In experiments on BiCuOS0.5Se0.5 (alloy, P4/nmm), the band gap is 0.89 eV (infrared diffuse reflectance). Within HSE06+D3(BJ), tetragonal Bi2Cu2O2SSe [P4mm] is found to have a computed E_gap of 1.33 eV. NbW2Mo4 [Fmmm] was studied in PET-OMat-S (machine-learned potential) (remark: without LO-TO splitting), where its highest-frequency Γ mode without LO–TO splitting equals 246 cm^-1. orthorhombic CaSe4Y2 [Imma] was studied in HSE, where its computed Eg^dir equals 1.927 eV. orthorhombic Cd2SSe2TeZn2 [Amm2] was studied in PET-OMAD-S (machine-learned potential), where its V/N equals 25.7 A^3/atom.